crystal  space group  system  theory  remark  result  measured
rhombohedral ordered ZnAl1.5In0.5O4  R-3m, No. 166  -  HSE06  doubtful: it includes the strain energy of another functional's geometry  energy of mixing from ZnAl2O4 and ZnIn2O4 in the Fd-3m structure 50.68 meV/atom  -
tetragonal Cu3Fe  P4/mmm, No. 123  -  PET-OMat-S (machine-learned potential)  doubtful  volume 12.0 Å³/atom  -
MgTe  R-3m  -  HSE06+D3(BJ)  -  calculated band gap 2.82 eV  MgTe (zincblende, F-43m): band gap 3.4 eV (direct, low temperature)
NbRhPb  F-43m  -  PBEsol  -  formation energy -0.15 eV/atom  -
monoclinic LiNa2Se3  Cm, No. 8  -  r²SCAN  -  static dielectric constant 9.7  -
monoclinic K3SSc3Se2Te3  Cm, No. 8  -  TM  -  hole mass (harmonic mean over directions) 0.348 m_e; energy of mixing from KScSeTe and KScSTe in the R3m structure 0.701 meV/atom  -
trigonal AgCl6RbSn  P312, No. 149  keeping the CsAgSnCl6 lattice  r²SCAN  -  lowest optical phonon at the zone centre (negative if imaginary) 27.25 cm⁻¹  -
trigonal Cd3Mg3S4Se2  P3m1, No. 156  -  MACE-MPA-0 (machine-learned potential)  -  bulk modulus 48 GPa  -
rhombohedral O12Sc6Te  R-3, No. 148  -  PBEsol  -  volume 11.2 Å³/atom  -
rhombohedral ordered Mg0.4Cd0.4Hg0.2Te  R3m, No. 160  -  DD-RSH-CAM+SOC  -  calculated band gap 1.33 eV  -
rhombohedral Ir4NiSi2  R-3m, No. 166  -  PBEsol  -  lowest optical phonon at the zone centre (negative if imaginary) 112.8 cm⁻¹  -
monoclinic Ag2Au  C2/m, No. 12  -0.75% (001) biaxial strain  HSE06  -  volume 17.5 Å³/atom  -
Ba2SrNAs  P4/mmm  -  HISS+SOC  -  volume 29.8 Å³/atom  -
orthorhombic AgIn2Zn  Amm2, No. 38  -  HSEsol  -  calculated band gap 0.00 eV  -
orthorhombic Al3Ni  Pmmm, No. 47  -  optB88-vdW  doubtful  mean Fermi velocity 7.179 10⁵ m/s  -
CuSnF6  P-1  -1.5% uniaxial strain along [010]  PBEsol  -  volume 13.4 Å³/atom  unstrained CuSnF6 (P-1): volume 13.44 Å³/atom (diffraction)
triclinic PdPt2S4SeTe  P1, No. 1  -  r2SCAN+D3(BJ)  -  formation energy -0.41 eV/atom  -
tetragonal AgGaPt2  P4/mmm, No. 123  -  LAK  -  volume 16.4 Å³/atom  -
hexagonal AgAu  P-6m2, No. 187  -  PBEsol  without LO-TO splitting  highest zone-center phonon frequency 145 cm-1  -
cubic AsLi2Rb  Fm-3m, No. 225  -  r2SCANh  -  calculated band gap 2.45 eV  -
hexagonal Cu2Ti  P6/mmm, No. 191  -  PBEsol  -  elastic constant C13 82.99 GPa; elastic constant C33 259.0 GPa; elastic constant C44 43.51 GPa; Drude plasma energy (mean over directions) 5.140 eV; Drude plasma energy (in the basal plane) 4.556 eV; Drude plasma energy (along c) 6.144 eV  -
orthorhombic BaN3Ti2  Immm, No. 71  keeping the CaTi2N3 lattice  r²SCAN  -  mean distance to the nearest neighbour 2.058 Å; mean distance from the Ba site to its 8 nearest neighbours 2.705 Å  -
tetragonal Ag2AsCuTe4  I-4, No. 82  +2% (110) biaxial strain  LDA  -  volume 29.1 Å³/atom  -
rhombohedral CdS6Zn5  R3m, No. 160  -  PET-OMat-S+D3(BJ) (machine-learned potential)  -  formation energy -0.83 eV/atom  -